Computed values

Crystal	Symmetry	System	observed	Method	Mean atomic volume [Å3/atom]
tetragonal Pb4SnSe5	I4/mmm	ε_biax = +1.6% in the (001) plane	-	SevenNet-0 (machine-learned potential)	30.5
B1 KI	-	-	volume 43.78 Å³/atom (diffraction)	PBEsol	43.0